C7H9BrCuN (C2/c): calculated and measured properties

### Volume
| source | value | notes |
|---|---|---|
| lab | 11.06 Å³/atom | 298 K, diffraction |
| r2SCAN+rVV10 | 10.06 Å³/atom | calculated |